{"compound": "ordered GaAs₀.₂₅Sb₀.₇₅", "space_group": "No. 160", "method": "PET-OMat-S (machine-learned potential)", "mean atomic volume [Å^3/atom]": 28}
{"compound": "ScGe₂SbTe₅", "space_group": "No. 156", "system": "at 0.5 GPa", "method": "rev-vdW-DF2", "mean atomic volume [Å^3/atom]": 29}
{"compound": "Cd₆SSe₂Te₃", "space_group": "No. 5", "method": "PBE", "mean atomic volume [Å^3/atom]": 26}
{"compound": "Mn₃FeSb₄", "space_group": "No. 10", "method": "SevenNet-l3i5 (machine-learned potential)", "mean atomic volume [Å^3/atom]": 19}
{"compound": "B1 strontia", "system": "at 4 GPa", "method": "PBEsol", "mean atomic volume [Å^3/atom]": 16, "experiment": "SrO (Fm-3m) at ambient pressure: volume = 17.01 Å³/atom (diffraction)"}
{"compound": "ordered SnS₀.₅Te₀.₅", "space_group": "No. 8", "method": "PBEsol", "mean atomic volume [Å^3/atom]": 27}
{"compound": "BaSrZr₂O₆", "space_group": "No. 38", "method": "rigid-ion Morse (force field)", "remark": "doubtful", "mean atomic volume [Å^3/atom]": 15}
{"compound": "ordered Ge₀.₁Si₀.₉", "space_group": "No. 119", "system": "-0.8% strain applied along the [100] axis", "method": "Tersoff (force field)", "mean atomic volume [Å^3/atom]": 20}
{"compound": "AlB7N8", "space_group": "Cmm2", "method": "GFN1-xTB (tight binding)", "mean atomic volume [Å^3/atom]": 10}
{"compound": "Ge₂Si", "space_group": "No. 44", "method": "LDA", "mean atomic volume [Å^3/atom]": 21}
{"compound": "SnSi3O8", "space_group": "Fmm2", "system": "at 1 GPa", "method": "rigid-ion Morse (force field)", "mean atomic volume [Å^3/atom]": 20}
{"compound": "BeGeCTe", "space_group": "No. 24", "system": "under biaxial strain of -1.5% in the (010) plane", "method": "PBEsol", "mean atomic volume [Å^3/atom]": 16}
{"compound": "TaNb₂Ru₃", "space_group": "No. 123", "system": "under biaxial strain of -2.4% in the (100) plane", "method": "SevenNet-0 (machine-learned potential)", "mean atomic volume [Å^3/atom]": 16}
{"compound": "BiCrVO₆", "space_group": "No. 102", "method": "PBE+U", "mean atomic volume [Å^3/atom]": 12}
{"compound": "ordered CoGe₀.₂₅Si₀.₇₅", "space_group": "No. 4", "method": "GFN1-xTB (tight binding)", "mean atomic volume [Å^3/atom]": 12}
{"compound": "NaZnP", "space_group": "P63mc", "method": "PBEsol", "mean atomic volume [Å^3/atom]": 22}
{"compound": "ferroelectric sodium nitrite", "method": "LDA", "mean atomic volume [Å^3/atom]": 12, "experiment": "volume = 13.83 Å³/atom (diffraction)"}
{"compound": "CdZn3SeTe3", "space_group": "P3m1", "method": "Stillinger-Weber (force field)", "mean atomic volume [Å^3/atom]": 28}
{"compound": "FeZn2O3", "space_group": "C2/c", "method": "PBE+U", "mean atomic volume [Å^3/atom]": 10}
{"compound": "PdB₃P₃", "space_group": "No. 38", "method": "LDA", "mean atomic volume [Å^3/atom]": 16}
{"compound": "ZrTi6N7", "space_group": "C2/m", "system": "+0.8% biaxial strain in the (001) plane", "method": "PBEsol", "mean atomic volume [Å^3/atom]": 10}
{"compound": "Li₂InPb", "space_group": "No. 225", "method": "r2SCAN", "mean atomic volume [Å^3/atom]": 21}
{"compound": "CuCo₂Ni", "space_group": "No. 25", "method": "PET-OMat-S (machine-learned potential)", "mean atomic volume [Å^3/atom]": 11}
{"compound": "ordered Zr₀.₅Ti₀.₅S₂", "space_group": "No. 115", "method": "r2SCAN", "mean atomic volume [Å^3/atom]": 20}
{"compound": "antiperovskite Sr3SnO", "space_group": "Pm-3m", "method": "PBE+D2", "mean atomic volume [Å^3/atom]": 26}
{"compound": "TaNb₂CO₂", "space_group": "No. 8", "method": "AM05", "mean atomic volume [Å^3/atom]": 11}
{"compound": "Pb₂LaNbO₆", "space_group": "No. 25", "system": "-3% strain applied along the [001] axis", "method": "PBE", "mean atomic volume [Å^3/atom]": 18}
{"compound": "WSi₃O₈", "space_group": "No. 65", "method": "PET-OMAD-S (machine-learned potential)", "mean atomic volume [Å^3/atom]": 9}
{"compound": "BiMn2ScO6", "space_group": "R3", "method": "MACE-MPA-0 (machine-learned potential)", "mean atomic volume [Å^3/atom]": 12}
{"compound": "Ru₅Rh", "space_group": "No. 187", "method": "PBEsol", "mean atomic volume [Å^3/atom]": 13}
{"compound": "HgZnTe2", "space_group": "P3m1", "method": "SevenNet-0 (machine-learned potential)", "mean atomic volume [Å^3/atom]": 33}
{"compound": "2H-silicon carbide", "system": "under biaxial strain of +1.5% in the (0001) plane", "method": "GFN1-xTB (tight binding)", "mean atomic volume [Å^3/atom]": 12, "experiment": "unstrained SiC (P63mc): volume = 10.34 Å³/atom (diffraction)"}